{"formula": "ScMnCo", "sg": "Amm2", "case": "-2% biaxial strain in the (100) plane", "xc": "GGA-PBE", "computed band gap [eV]": 0.00}
{"formula": "BiTeBr (bismuth tellurium bromide)", "sg": "P63mc, No. 186", "case": "using the BiTeCl cell parameters", "xc": "PET-MAD-S 1.6+D3(BJ) (machine-learned potential)", "remark": "without LO-TO splitting", "highest zone-center phonon [cm-1]": 172, "expt.": "BiTeBr (ambient-pressure layered phase, BiTeI type, P3m1): highest zone-centre phonon 152 cm⁻¹ (single crystal, 300 K, Raman spectroscopy)"}
{"formula": "beta-cristobalite silicon(IV) oxide", "sg": "I-42d, No. 122", "xc": "PW91", "computed band gap [eV]": 5.77, "expt.": "SiO2 (amorphous, fused silica): band gap 8.9 eV"}
{"formula": "HfTa2ZrSi4", "sg": "Pmm2, No. 25", "case": "+1% (001) biaxial strain", "xc": "r²SCAN", "volume [Å³/atom]": 17.0}
{"formula": "Ag5CuSb2", "sg": "Pm, No. 6", "xc": "LDA", "density of states within about 0.2 eV of the Fermi level [states/eV per atom]": 0.249}
{"formula": "ordered PtGe0.5Si0.5", "sg": "Pmc21, No. 26", "xc": "PET-MAD-S 1.6 (machine-learned potential)", "formation energy [eV/atom]": -0.56}
{"formula": "InGa2Sb2As", "sg": "Imm2", "xc": "PET-OMat-S (machine-learned potential)", "lowest optical phonon at the zone centre (negative if imaginary) [cm⁻¹]": 52.47}
{"formula": "fcc Ir", "sg": "Fm-3m", "xc": "r²SCAN", "bulk modulus [GPa]": 365, "expt.": "bulk modulus 355 GPa"}
{"formula": "NbMoN2", "sg": "P-3m1, No. 164", "xc": "PET-OMat-S (machine-learned potential)", "volume [Å³/atom]": 10.6}
{"formula": "rhodochrosite (manganous carbonate)", "case": "moments aligned ferromagnetically", "xc": "GGA-PBE", "volume [Å³/atom]": 10.6, "expt.": "MnCO3 (R-3c): volume 10.32 Å³/atom (diffraction)"}
{"formula": "Sr2ZrPbO6", "sg": "I4/m, No. 87", "xc": "HSE06@PBE", "computed band gap [eV]": 3.97}
{"formula": "CoZnTe2", "sg": "R3m, No. 160", "case": "-1.5% [1-100] uniaxial strain", "xc": "GGA-PBEsol", "volume [Å³/atom]": 24.9}
{"formula": "Al4TeSeS2", "sg": "P3m1", "xc": "PET-OMAD-S+D3(BJ) (machine-learned potential)", "formation energy [eV/atom]": -0.60}
{"formula": "ordered Mg0.5Zn0.5O", "sg": "Pmn21, No. 31", "case": "-0.5% (001) biaxial strain", "xc": "GGA-PBEsol", "energy relative to the unstrained cell [meV/atom]": 0.243, "mean in-plane stress, positive in tension [GPa]": -0.620}
{"formula": "Ga2AlB3N6", "sg": "Amm2", "case": "at 1.5 GPa", "xc": "HSE06@PBE", "computed band gap [eV]": 3.57}
{"formula": "NdNi8SiP4", "sg": "Pmmn, No. 59", "xc": "GGA-PBE", "lattice constant a [Å]": 3.635, "lattice constant b [Å]": 10.34, "lattice constant c [Å]": 9.457}